crystal; space group; system; experimental value; functional; near-Fermi-level density of states (DOS, window half-width ≈ 0.2 eV) [states/eV per atom]; average electron speed at the Fermi level [10⁵ m/s]; spin polarization P close to the Fermi level [%]; largest single-site spin moment (m_max) [μ_B]; uniaxial stress σ (positive in tension) [GPa]
intermetallic NiPt; P-6m2; +2.4% uniaxial strain along [0001]; unstrained Ni0.5Pt0.5 (alloy, Fm-3m): ordered moment 0.28 μB (for Ni, magnetic diffuse neutron scattering); r2SCAN meta-GGA; 1.253; 2.999; -70.88; 0.915; 6.395